| Formula | Space group | System | Method | Remark | Result | expt. |
|---|---|---|---|---|---|---|
| ordered LiGe0.5Si0.5S2 | Fmm2 | - | DFT-PBEsol | - | calculated smallest direct gap 1.672 eV | - |
| Al3B2P3As2 | R3m | -0.75% equibiaxial strain in (0001) | HSEsol | - | calculated smallest direct gap 1.387 eV; energy relative to the unstrained cell 1.336 meV/atom; mean in-plane stress, positive in tension -1.656 GPa | - |
| Sn3Pt2S8Se2 | P3m1 | ε_[11-20] = -1%, uniaxial | HSE06+D3(BJ) | - | calculated smallest direct gap 2.156 eV; energy relative to the unstrained cell 0.952 meV/atom; uniaxial stress, positive in tension -1.504 GPa | - |
| ScGa2AlN4 | I-4 | on the lattice of ScIn2AlN4 | DFT-HSE06 | - | calculated smallest direct gap 3.370 eV | - |
| CH2N4 | P1 | pressurized to 6 GPa | HISS | - | calculated smallest direct gap 7.030 eV | - |
| laurite (RuS2) | - | pressurized to 3 GPa | DFT-HSE06 | - | calculated smallest direct gap 2.186 eV | RuS2 (Pa-3) at ambient pressure: smallest direct gap 1.85 eV |
| ScTi2TaO8 | I-4m2 | - | r²SCAN+D3(BJ)-ATM | - | calculated smallest direct gap 3.227 eV | - |
| InAlTe2 | Cm | - | evGW0@r²SCAN | - | calculated smallest direct gap 1.064 eV | - |
| B2BrI5 | Pm | at 6 GPa | HSE06+D3 | - | calculated smallest direct gap 2.837 eV | - |
| SrS3 | P-421m | - | GW (G0W0 from HSE06) | - | calculated smallest direct gap 3.374 eV | - |
| Ag2O3 | Fdd2 | -3% equibiaxial strain in (100) | optB88-vdW | doubtful: it relaxed to a cell whose proportions differ from the given one's by over 8% | calculated smallest direct gap 0.474 eV | - |
| zinc-blende AlP | F-43m | - | PBEsol+D3 | - | calculated smallest direct gap 3.242 eV | smallest direct gap 3.6 eV (298 K) |
| CuHg2GaSe4 | I-4 | - | DFT-HSE06 | - | calculated smallest direct gap 0.467 eV; hole mass (harmonic mean over directions) 0.125 m_e | - |
| CsVS2 | C2/c | - | v2-sregTM | - | calculated smallest direct gap 0.506 eV | - |
| NOClF4 | I4cm | pressurized to 1.5 GPa | r²SCAN+D3(BJ)-ATM | - | calculated smallest direct gap 2.451 eV | - |
| LiCa2AsO | P4/mmm | - | TASK | - | calculated smallest direct gap 1.466 eV | - |
| AlPS4 | I222 | - | GLLB-SC | - | calculated smallest direct gap 4.610 eV | - |
| YGaO3 | Pcca | - | DFT-HSE06 | - | calculated smallest direct gap 5.284 eV | - |
| tetragonal YOF | - | - | HLE16 | - | calculated smallest direct gap 6.262 eV | YOF (R-3m): band gap 7.2 eV (powder) |
| AlSbO4 | Cmcm | - | evGW@r²SCAN | - | calculated smallest direct gap 4.452 eV | - |
| anatase (TiO2) | - | - | vdW-DF-cx | - | calculated smallest direct gap 2.422 eV | smallest direct gap 3.98 eV (anatase, experiment quoted from earlier work) |
| MgAg2SiSe4 | I-42m | ε_[001] = +1.5%, uniaxial | TM | - | calculated smallest direct gap 1.029 eV | - |
| MgZn4S4Se | R3m | on the lattice of CdZn4S4Se | DFT-HSE06 | - | calculated smallest direct gap 2.807 eV | - |
| LiKHgTe | F-43m | - | DFT-HSE06 | - | calculated smallest direct gap 1.700 eV | - |